Calculated properties

Task: estimate the PET-OMat-S+D3(BJ) (machine-learned potential) result for Cd8TeSe6S (space group #216).
Answer: volume 29.0 Å³ per atom

Task: estimate the CHGNet 0.3.0 (machine-learned potential) result for LaCoO3 (space group #167).
Answer: volume 11.9 Å³ per atom
Measurements on LaCoO3 (Pm-3m) find a volume of 11.15 Å³/atom (diffraction).

Q: What does DFT (PBEsol) give for a sheet of SnGeTeSe3?
A: The density of states within about 0.4 eV of the Fermi level is 0.325 states/eV per atom and the energy of mixing from SnGeSe4 and SnGeTe4 as such sheets is 4.590 meV/atom.

Q: What does PET-MAD-S 1.6 (machine-learned potential) give for a (110)-oriented ZrTiN2 surface (space group #123) (8.9 Å thick)?
A: The surface energy is 1.32 J/m².

Q: What does rSCAN give for Ta2PdS6 (space group #12)?
A: The density of states within about 0.2 eV of the Fermi level is 0.099 states/eV per atom.

Task: estimate the DFT (PBEsol) result for Ni at the Li position (next to 1 Co, 3 Cu and 4 Li) in Li4CoCuIn2 (space group #160) (1 in every 16 substituted).
Answer: density of states within about 0.4 eV of the Fermi level 0.539 states/eV per atom and spin polarisation near the Fermi level -2.60 %

Task: estimate the PBE+D3(BJ) result for a sheet of 1T-HfSe2 (space group P-3m1) (5 layers).
Answer: electron affinity 5.09 eV

Task: estimate the DFT (r2SCAN) result for NbV3O8 (space group Pmm2).
Answer: density of states within about 0.4 eV of the Fermi level 0.233 states/eV per atom, spin polarisation near the Fermi level 97.94 % and largest spin moment on one atom 1.473 μB

Q: What does r²SCAN+SOC give for ThPb (space group #166)?
A: The density of states within about 0.2 eV of the Fermi level is 0.683 states/eV per atom and the mean Fermi velocity is 4.886 10⁵ m/s.

Task: estimate the DFT (PBEsol) result for a (11-20)-oriented FeMnSSe surface (space group #160) (5.2 Å thick).
Answer: work function 4.41 eV

Q: What does DFT (PBE) give for a (010)-oriented Ti2NbN3 surface (space group #71) (6.5 Å thick)?
A: The work function is 2.87 eV.

Task: estimate the DFT (PBEsol) result for a neutral Ti vacancy (site 2 of 2) in Hf2Ti2NbN5 (space group Cm) (30-atom cell, from the pure elements).
Answer: formation energy 2.88 eV

Q: What does WC give for Na3As-type Rb3As (remark: doubtful: it includes the strain energy of another functional's geometry)?
A: The formation energy is -0.41 eV per atom.

Q: What does DFT (r2SCAN) give for a neutral B interstitial in ZrTi3Si4 (space group Pm) (32-atom cell) (remark: doubtful: the average over energy may be far from the value at the Fermi level itself, and can even change the other way)?
A: The density of states within about 0.4 eV of the Fermi level is 0.379 states/eV per atom.

Q: What does DFT (r2SCAN) give for Cu at the Co position in CoPtSi2 (space group #26) (1 in every 8 substituted) (remark: doubtful: it includes the strain energy of another functional's geometry)?
A: The substitution energy is 1.25 eV.

Q: What does DFT (LDA) give for TiNbN2 (space group I41/amd)?
A: The density of states within about 0.2 eV of the Fermi level is 0.449 states/eV per atom.

Task: estimate the DFT (PBEsol) result for a (001)-oriented GaNb4Se8 surface (space group #216) (5.2 Å thick).
Answer: work function 4.89 eV

Q: What does DFT (PBEsol) give for the (110) surface of CrSi2 (space group I4/mmm) (4.3 Å film) (remark: doubtful)?
A: The work function is 4.42 eV.
As measured, CrSi2 (P6222) has a work function of 3.78 eV.

Task: estimate the DFT (PBE) result for a (110)-oriented FeNi3B2 surface (space group #42) (7.3 Å thick).
Answer: surface energy 2.30 J/m²

Task: estimate the DFT (PBEsol) result for WMoTe4 (space group P21/m).
Answer: density of states within about 0.4 eV of the Fermi level 0.327 states/eV per atom

Q: What does DFT (r2SCAN) give for Cd substituting for Al in In2AlAsSb2 (space group P3m1) (1 in 4)?
A: The substitution energy is 0.24 eV.

Task: estimate the revPBE+D3 result for a (001)-oriented cristobalite-type GeO2 surface (space group #92) (9.1 Å thick) (remark: doubtful: it includes the strain energy of another functional's geometry).
Answer: surface energy 1.40 J/m²

Q: What does vdW-DF-cx give for the (100) surface of HfO2 (space group P42/nmc) (3.6 Å film)?
A: The electron affinity is 2.20 eV.
In experiments on HfO2 (phase not stated), the electron affinity is 2.5 eV.

Q: What does HSE06@PBE give for a (110)-oriented fluorite CdF2 surface (5.8 Å thick)?
A: The ionization energy is 8.90 eV.
Measurements on CdF2 (Fm-3m) find an ionisation energy of 11.7 eV (photoemission threshold, Ar-sputtered and annealed surface, UPS).